{"compound": "vulcanite CuTe", "space_group": "Pmmn", "method": "AM05", "longitudinal velocity of sound [km/s]": 1.86, "transverse sound speed cT [km/s]": 1.12, "Debye temperature TD [K]": 91.9}
{"compound": "Mn3 Sn1", "space_group": "P63/mmc, #194", "method": "PBE+D3", "longitudinal velocity of sound [km/s]": 4.97, "transverse sound speed cT [km/s]": 2.67, "Debye temperature TD [K]": 365}
{"compound": "YNi2B2C (yttrium nickel borocarbide)", "space_group": "I4/mmm, #139", "method": "MS2", "longitudinal velocity of sound [km/s]": 7.01, "transverse sound speed cT [km/s]": 3.69, "Debye temperature TD [K]": 552, "observed": "Debye temperature = 537 K (calorimetric, specific heat)"}
{"compound": "CsCl-type caesium bromide", "method": "r2SCAN", "longitudinal velocity of sound [km/s]": 2.52, "transverse sound speed cT [km/s]": 1.45, "Debye temperature TD [K]": 140, "observed": "longitudinal speed of sound = 2.464 km/s (CsCl structure, polycrystal, derived from elastic constants and density, VRH average), transverse speed of sound = 1.413 km/s (CsCl type, single crystal, 286 K, Hill average of single-crystal constants, ultrasonic pulse), Debye temperature = 149.5 K (CsCl structure, 0 K, from elastic constants, low-temperature limit)"}
{"compound": "B1 magnesium monoxide", "method": "r²SCAN+D4", "longitudinal velocity of sound [km/s]": 9.87, "transverse sound speed cT [km/s]": 6.17, "Debye temperature TD [K]": 962, "observed": "longitudinal speed of sound = 9.709 km/s (rock salt, 293 K, Hill average of single-crystal constants, resonance), transverse speed of sound = 6.014 km/s (rock salt, 300 K, Hill average of single-crystal constants, ultrasonic pulse), Debye temperature = 940 K"}
{"compound": "B2 HfRh", "method": "revPBE", "longitudinal velocity of sound [km/s]": 3.94, "transverse sound speed cT [km/s]": 1.39, "Debye temperature TD [K]": 173, "observed": "HfRh (phase not stated): Debye temperature = 270 K (calorimetric, annealed 3 h at 1600 C)"}
{"compound": "zinc-blende indium monoarsenide", "space_group": "F-43m, #216", "method": "PBE", "longitudinal velocity of sound [km/s]": 3.93, "transverse sound speed cT [km/s]": 2.18, "Debye temperature TD [K]": 232, "observed": "longitudinal speed of sound = 4.2 km/s, transverse speed of sound = 2.35 km/s, Debye temperature = 248 K"}
{"compound": "ferroelectric lithium metatantalate", "method": "vdW-DF2", "longitudinal velocity of sound [km/s]": 5.77, "transverse sound speed cT [km/s]": 3.42, "Debye temperature TD [K]": 504, "observed": "longitudinal speed of sound = 6.19 km/s (acoustic velocity for backward Brillouin scattering), transverse speed of sound = 3.6 km/s, Debye temperature = 504 K (single crystal, from elastic constants, tantalum-rich crystal, from measured elastic constants)"}
{"compound": "Ni3S2 (trinickel disulphide)", "space_group": "R32, #155", "method": "r²SCAN+rVV10", "longitudinal velocity of sound [km/s]": 6.13, "transverse sound speed cT [km/s]": 3.22, "Debye temperature TD [K]": 455}
{"compound": "Ba2NiWO6 (barium nickel tungstate)", "space_group": "Fm-3m, #225", "method": "r²SCAN+U", "longitudinal velocity of sound [km/s]": 5.66, "transverse sound speed cT [km/s]": 3.16, "Debye temperature TD [K]": 441}
{"compound": "B2 Co3 Lu1", "space_group": "P6/mmm, #191", "method": "optB86b-vdW", "longitudinal velocity of sound [km/s]": 6.39, "transverse sound speed cT [km/s]": 3.69, "Debye temperature TD [K]": 556, "observed": "Debye temperature = 476 K (calorimetric, specific heat)"}
{"compound": "hcp Zn", "space_group": "P63/mmc", "method": "r²SCAN+D3", "longitudinal velocity of sound [km/s]": 4.47, "transverse sound speed cT [km/s]": 2.52, "Debye temperature TD [K]": 339, "observed": "longitudinal speed of sound = 4.21 km/s (298 K), transverse speed of sound = 2450 m/s, Debye temperature = 305 K (hcp)"}
{"compound": "α-aluminum(III) oxide", "space_group": "R-3c, #167", "method": "rVV10", "longitudinal velocity of sound [km/s]": 10.5, "transverse sound speed cT [km/s]": 6.12, "Debye temperature TD [K]": 974, "observed": "longitudinal speed of sound = 10.52 km/s (corundum, ceramic), transverse speed of sound = 6360 m/s (ceramic, sample density 3.80 g/cm3), Debye temperature = 1040 K (corundum, approximate value)"}
{"compound": "rock-salt silver monobromide", "method": "rev-vdW-DF2", "longitudinal velocity of sound [km/s]": 3.02, "transverse sound speed cT [km/s]": 1.24, "Debye temperature TD [K]": 143, "observed": "longitudinal speed of sound = 2.9 km/s, Debye temperature = 140 K (calorimetric, fit at T near theta/2)"}
{"compound": "CsCl-type caesium iodide", "method": "revPBE", "longitudinal velocity of sound [km/s]": 1.72, "transverse sound speed cT [km/s]": 0.928, "Debye temperature TD [K]": 75.3, "observed": "longitudinal speed of sound = 2.225 km/s (CsCl type, 286 K, Hill average from single-crystal constants, ultrasonic pulse), transverse speed of sound = 1.276 km/s (CsCl type, 286 K, Hill average of single-crystal elastic constants, ultrasonic pulse), Debye temperature = 115 K (from elastic constants)"}
{"compound": "Ti2AlN", "space_group": "P63/mmc", "method": "r²SCAN+rVV10", "longitudinal velocity of sound [km/s]": 8.91, "transverse sound speed cT [km/s]": 5.50, "Debye temperature TD [K]": 768, "observed": "longitudinal speed of sound = 8553 m/s (211 MAX phase), transverse speed of sound = 5100 m/s (211 MAX phase), Debye temperature = 740 K (211 MAX phase, from elastic constants)"}
{"compound": "bcc elemental chromium", "method": "r2SCAN", "longitudinal velocity of sound [km/s]": 6.36, "observed": "longitudinal speed of sound = 6850 m/s (A2 (bcc), 323 K)"}
{"compound": "V2AlC MAX phase", "space_group": "P63/mmc", "method": "r²SCAN+D4", "longitudinal velocity of sound [km/s]": 8.71, "transverse sound speed cT [km/s]": 5.32, "Debye temperature TD [K]": 769, "observed": "longitudinal speed of sound = 7.989 km/s (polycrystal, ultrasonic speeds of sound), transverse speed of sound = 4.91 km/s (by ultrasonic pulse echo, on a polycrystal), Debye temperature = 696 K (211 MAX phase, from elastic constants)"}
{"compound": "alpha-dysprosium", "method": "revPBE+D3", "longitudinal velocity of sound [km/s]": 2.92, "transverse sound speed cT [km/s]": 1.73, "Debye temperature TD [K]": 183, "observed": "longitudinal speed of sound = 2.96 km/s (298 K), transverse speed of sound = 1720 m/s, Debye temperature = 182 K"}
{"compound": "marcasite-type ruthenium diantimonide", "space_group": "Pnnm, #58", "method": "revPBE", "longitudinal velocity of sound [km/s]": 4.95, "transverse sound speed cT [km/s]": 2.96, "Debye temperature TD [K]": 343, "observed": "Debye temperature = 359 K (single crystal, calorimetric, specific heat)"}
{"compound": "rhombohedral diantimony tritelluride", "space_group": "R-3m, #166", "method": "r2SCAN", "longitudinal velocity of sound [km/s]": 2.38, "transverse sound speed cT [km/s]": 1.42, "Debye temperature TD [K]": 129, "observed": "longitudinal speed of sound = 2.95 km/s (polycrystal, 300 K, resonant ultrasound), transverse speed of sound = 1.75 km/s (polycrystal, 300 K, resonant ultrasound), Debye temperature = 160 K (approximate value)"}
{"compound": "Al5 Co2", "space_group": "P63/mmc, #194", "method": "optB88-vdW", "longitudinal velocity of sound [km/s]": 7.33, "transverse sound speed cT [km/s]": 4.32, "Debye temperature TD [K]": 594, "observed": "Debye temperature = 601 K (single crystal, calorimetric, relaxation calorimetry)"}
{"compound": "Nb3Au", "space_group": "Pm-3n", "method": "RPBE", "longitudinal velocity of sound [km/s]": 4.83, "transverse sound speed cT [km/s]": 2.34, "Debye temperature TD [K]": 290, "observed": "Debye temperature = 253 K (by calorimetry)"}
{"compound": "Ba1 Mn2 P2", "space_group": "I4/mmm, #139", "method": "r2SCAN", "longitudinal velocity of sound [km/s]": 4.62, "transverse sound speed cT [km/s]": 2.74, "Debye temperature TD [K]": 323, "observed": "Debye temperature = 348 K (ThCr2Si2-type tetragonal, single crystal, calorimetric, low-temperature heat capacity)"}